Computed values

r²SCAN gives Al15Ge16O45(BO3) (P3) a V/N of 11.7 Å^3/atom.

r²SCAN predicts that cubic Ni₃Ga (#221) has a V/N of 11.1 Å^3/atom.

r²SCAN gives cubic ScRh₃ (#221) a V/N of 14.8 Å^3/atom. In the lab, ScRh3 (Pm-3m) shows a volume of 14.83 Å³/atom (diffraction).

r2SCAN+rVV10 gives K2SnSe3 (P-1) a V/N of 32.6 Å^3/atom.

HSE06+D3 gives RbTaSBr4 (C2) a V/N of 29.5 Å^3/atom.

r²SCAN gives cubic Al₈BiAs₇ (#216) a V/N of 23.9 Å^3/atom.

r2SCAN+rVV10 gives β-tin Ge a V/N of 18.4 Å^3/atom. Experimentally, Ge (Fd-3m) has a volume of 22.64 Å³/atom (298 K, diffraction).

r2SCAN+rVV10 predicts that orthorhombic Cd₂SiO₄ (#70) has a V/N of 12.4 Å^3/atom.